First-principles data

rubidium sodium scandium telluride (RbNa2Sc3Te6) (#8)
functional: DFT (PBEsol)
remark: doubtful
electron band mass: 0.67 m_e

FePtNi2 (P4/mmm)
functional: HSE06 hybrid DFT
wavenumber of the lowest-lying optical phonon at the Brillouin zone centre (negative if imaginary): 155.4 cm-1

In3P2As (#21)
functional: r2SCAN+D3(BJ)-ATM
remark: doubtful: it includes the strain energy of another functional's geometry
heat of formation: -0.4 eV per atom

scandium monotelluride (ScTe) (#194)
functional: r2SCAN meta-GGA
cell parameter a: 4.131 Å
lattice parameter c: 13.75 Å
D_calc: 5.640 g/cc
mean NN distance: 2.919 Å
min. Sc–1NN distance: 2.898 Å
longest Sc bond length in the first coordination shell: 2.983 Å
expt.: a = 4.097, c = 13.602 Å (293 K, diffraction); ScTe (hexagonal, P63/mmc): density 5.65 g/cm³ (298 K)

Cd2Be4S3Se3 (#156)
functional: r2SCAN meta-GGA
calculated minimum direct band gap: 2.553 eV

lanthanum lutetium oxide (LaLuO3) (#156)
functional: r2SCAN meta-GGA
calculated minimum direct band gap: 4.904 eV
expt.: LaLuO3 (perovskite, Pnma): optical gap 5.6 eV

CdCuTeF (P4/nmm)
functional: LAK
heat of formation: -1.0 eV per atom

ReSTe (#216)
functional: HSE06 hybrid DFT
calculated electronic band gap: 0.6 eV

Ca-Mn-Bi compound CaMn2Bi2 (#164)
functional: HISS
remark: not the ground state
maximum atom-resolved spin moment: 4.781 μB
expt.: ordered moment 3.85 μB (for Mn, at 5 K, by neutron diffraction, on a powder)

In3GaAs2Sb2 (#12)
functional: r2SCAN meta-GGA
heat of formation: -0.1 eV per atom

nickel gallium phosphide (NiGaP) (#216)
functional: MACE-MPA-0 (machine-learned potential)
compression modulus: 99 GPa

rubidium beryllium phosphide (Rb4BeP2) (#166)
functional: r2SCAN meta-GGA
electron band mass: 0.32 m_e